Calculated properties

Compound	Symmetry	System	Method	Remark	V/N [A^3/atom]	measured
CdSn3O4	Cm	-	PBE	-	18.2	-
ordered ZnS0.8Se0.2	R3m, No. 160	-	MACE-MPA-0 (machine-learned potential)	-	20.9	-
Fe2AuGe2	Pmma	-	PBE	-	15.1	-
NbMo	Pm-3m, No. 221	-	r2SCAN	-	16.9	-
Li2PdI6	I4/mmm	at 1.5 GPa	PBE	-	33.7	-
InBiS2	P-6m2, No. 187	-	r²SCAN+SOC	-	28.8	-
ordered GaSbSe1.5Te1.5	Cm, No. 8	-	PBE+D3(BJ)	-	27.0	-
Cs2PdF6	Fm-3m, No. 225	ε_[111] = +2%, uniaxial	WC	-	18.9	unstrained Cs2PdF6 (Fm-3m): volume 20.25 Å³/atom (diffraction)
InCl2	Pnna	-	PET-OMat-S (machine-learned potential)	-	34.3	-
NaLiTiCoO4	Cm, No. 8	-	SevenNet-l3i5 (machine-learned potential)	-	10.4	-
trigonal K2GeF6	-	-	PBEsol	-	14.2	volume 14.13 Å³/atom (diffraction)
PbSn4Se5	I4/mmm, No. 139	-	optB86b-vdW	-	27.5	-
ordered Sc0.75Al0.25N	P4/mmm, No. 123	ε_[110] = -1.2%, uniaxial	PBEsol	-	10.5	-
Ta2Ag	I4/mcm	-	PET-OMat-S (machine-learned potential)	-	18.2	-
MgZnAs2O7	C2, No. 5	-	PBEsol	-	11.8	-
Pb2NbSnO6	P4/mmm, No. 123	pressure: 15 GPa	MACE-MPA-0 (machine-learned potential)	-	12.9	-
Mn2ZrTiO6	R3	-	rigid-ion Morse (force field)	not the ground state	11.9	-
Ca4GeBr4	P-43m, No. 215	-	LDA	-	32.8	-
Hf2ZrCN	R3m	-1.5% biaxial strain in the (0001) plane	PBEsol	-	14.1	-
ordered ZnSe0.5Te0.5	R3m, No. 160	-	optB88-vdW	-	27.0	-
Mn5CoO8	C2/m, No. 12	-	PBE+U	-	11.5	-
quartz-type GaPO4	-	-	PET-OMAD-S (machine-learned potential)	-	13.0	volume 12.60 Å³/atom (173 K, diffraction)
InGa2N3	P3m1, No. 156	-	GFN1-xTB (tight binding)	-	14.2	-
β-LiPb	Pm-3m	-	PBEsol	-	21.6	volume 21.84 Å³/atom (diffraction)
Sn5Ge11	Pmm2	-0.75% biaxial strain in the (010) plane	MACE-MPA-0 (machine-learned potential)	-	26.5	-
Li2PdIn	F-43m	-	MACE-MPA-0 (machine-learned potential)	-	16.6	-
ThCr2Si2-type BaCo2As2	I4/mmm	-	PBE	-	19.9	-
Ta2Al3C4	P63/mmc, No. 194	pressure: 5 GPa	r2SCAN	-	10.9	-
Ba6CN2Te	P-6m2, No. 187	-	PBE	-	31.4	-
epsilon-CoSi	-	-2% isotropic strain within the (001) plane	PBEsol	-	10.3	-
Ta5NbN6	Pmm2, No. 25	-	rev-vdW-DF2	-	10.8	-
TiTa2Nb2Ru5	P4/mmm, No. 123	-	PET-MAD-S 1.6 (machine-learned potential)	-	15.6	-